DFT results

1. PbSiAs2 [#160]: PBE+D3(BJ) cell volume per atom 28.3 Å³ per atom
2. β-Ti: GGA-PBE cell volume per atom 17.2 Å³ per atom [experimental value: volume 17.68 Å³/atom (298 K, diffraction)]
3. CaMgSi [#62]: GGA-PBE cell volume per atom 22.9 Å³ per atom [experimental value: volume 22.68 Å³/atom (100 K, diffraction)]
4. Mo7Ag [#12], ε_biax = +1% in the (001) plane: GGA-PBEsol cell volume per atom 15.6 Å³ per atom
5. alpha-Na2MoO4: GGA-PBEsol cell volume per atom 13.4 Å³ per atom [experimental value: volume 13.50 Å³/atom (298 K, diffraction)]
6. KLuS2 [R-3m], +3% biaxial strain in the (10-10) plane: DFT-LDA cell volume per atom 23.9 Å³ per atom [experimental value: unstrained KLuS2 (R-3m): volume 24.61 Å³/atom (301 K, diffraction)]
7. GaScIn2N4 [#8]: GGA-PBE cell volume per atom 11.9 Å³ per atom
8. CdZnSSe [#156]: PET-MAD-S 1.6+D3(BJ) (machine-learned potential) cell volume per atom 23.6 Å³ per atom
9. NaLiH2 [P4/mmm], -1% biaxial strain in the (001) plane: GGA-PBEsol cell volume per atom 10.9 Å³ per atom
10. NiAuSn8 [C222], -2.25% uniaxial strain along [010]: GGA-PBEsol cell volume per atom 23.2 Å³ per atom
11. TiZr2Al [#166], under uniaxial strain of +0.8% in the [11-20] direction: GGA-PBE cell volume per atom 19.9 Å³ per atom
12. Na2HfMoO6 [#146]: PET-OMAD-S (machine-learned potential) cell volume per atom 11.9 Å³ per atom
13. t-HfO2, under 2.5 GPa pressure: GGA-PBE cell volume per atom 11.1 Å³ per atom [experimental value: HfO2 (P21/c) at ambient pressure: volume 11.53 Å³/atom (diffraction)]
14. AuInSeTe [P3m1], at 4 GPa: TPSS cell volume per atom 28.9 Å³ per atom
15. HfTi2CN2 [#156]: PET-OMAD-S (machine-learned potential) cell volume per atom 10.3 Å³ per atom
16. InSc3N4 [#25]: GGA-PBE cell volume per atom 13.9 Å³ per atom
17. In3Ga3WO12 [#146], ε_biax = +1% in the (0001) plane: PET-OMat-S (machine-learned potential) cell volume per atom 11.9 Å³ per atom
18. Ru2Al9 [#14]: SevenNet-0 (machine-learned potential) cell volume per atom 16.4 Å³ per atom
19. SiGe7 [#8], under 1 GPa pressure: r2SCAN meta-GGA cell volume per atom 22.1 Å³ per atom
20. LaCu [#221]: r²SCAN+rVV10 cell volume per atom 23.9 Å³ per atom
21. NiAs-type MnSe [#194]: PET-OMat-S (machine-learned potential) cell volume per atom 19.1 Å³ per atom [experimental value: MnSe (P63mc): volume 24.70 Å³/atom (diffraction)]
22. Al4PAs2Sb [Pmm2], -1% uniaxial strain along [001]: GGA-PBEsol cell volume per atom 23.7 Å³ per atom
23. SrGeO3 [R32], at 15 GPa: rigid-ion Morse (force field) cell volume per atom 11.6 Å³ per atom [experimental value: SrGeO3 (C2/c) at ambient pressure: volume 15.91 Å³/atom (293 K, diffraction)]
24. InAlO3 [C2/m]: SevenNet-0 (machine-learned potential) cell volume per atom 11.4 Å³ per atom
25. InBN2 [#156]: rev-vdW-DF2 cell volume per atom 10.0 Å³ per atom
26. In2Al3N5 [R-3m], +1.2% biaxial strain in the (0001) plane: PET-OMAD-S (machine-learned potential) cell volume per atom 10.2 Å³ per atom
27. AlSb, ε_biax = -3.6% in the (001) plane: r2SCAN meta-GGA cell volume per atom 28.4 Å³ per atom [experimental value: unstrained AlSb (F-43m): volume 28.86 Å³/atom (diffraction)]
28. WTeMo2O12 [#75], ε_biax = -2.25% in the (100) plane: GGA-PBEsol cell volume per atom 12.7 Å³ per atom
29. Li5Cl4Br [I4/mmm], at 12 GPa: PET-OMAD-S (machine-learned potential) cell volume per atom 13.7 Å³ per atom
30. Ni4TiGeO8 [F-43m], +0.75% biaxial strain in the (111) plane: GGA-PBEsol cell volume per atom 10.0 Å³ per atom
31. HfVN2 [#47], ε_biax = -0.75% in the (001) plane: GGA-PBE cell volume per atom 10.5 Å³ per atom
32. sillimanite (Al2SiO5), under uniaxial strain of +1% in the [001] direction: PET-MAD-S 1.6 (machine-learned potential) cell volume per atom 10.4 Å³ per atom [experimental value: unstrained Al2SiO5 (Pnma): volume 10.37 Å³/atom (diffraction)]